We ran r²SCAN+U on BiMn₂O₆ (P-31m) and found that its net spin moment is 0.59 μ_B/atom.
In the lab, SmSF (P4/nmm) shows a volume of 17.18 Å³/atom (diffraction). When SmSF (Amm2) is calculated with a learned potential, on a structure that the potential relaxed and DFT didn't, the equilibrium volume V0 from ML force field relaxation only (no DFT relaxation) is 17.07 Å³ per atom, the formation energy from a machine-learning potential on its own relaxed structure without DFT relaxation is -3.305 eV/atom and the ΔE_MLIP vs. competing phases (MLIP-relaxed, not DFT-relaxed) is 23 meV atom⁻¹.
When PbTi₂SnO₆ (R3) is calculated with r²SCAN+rVV10, the ΔEf is -2.58 eV/atom.
We ran r²SCAN on Ir3P2 (P4/nmm) and found that its net spin moment is 0.00 μ_B/atom.
We ran r²SCAN+rVV10 on the (100) face of BaPb₃ (Pm-3m) and found that its E_surf is 0.55 J/m².
When Li₂Ca₂O₃ (R-3m) is calculated with PBE0, the theoretical Eg (direct) is 7.22 eV and the D_calc is 2.96 g/cm^3.
When the (11-20) face of CsRbPtGe (P3m1) is calculated with r²SCAN+rVV10, the E_surf is 0.38 J/m².
When Pd₉B (P-31m) is calculated with r²SCAN, the ΔEf is -0.13 eV/atom.
We ran r²SCAN+rVV10 on UTaO₅F (P-1) and found that its net spin moment is 0.00 μ_B/atom.
We ran r²SCAN on Ba₂PdH (Fd-3m) and found that its net spin moment is 0.00 μ_B/atom.
We ran HSE on LaGaBr₆ (P2) and found that its theoretical VBM–CBM gap is 4.11 eV.
We ran r²SCAN+rVV10 on Zr₆CI₁₂ (R-3) and found that its D_calc is 5.60 g/cm^3, its energy relative to competing phases is -4 meV atom⁻¹ and its cohesive energy is 4.32 eV/atom.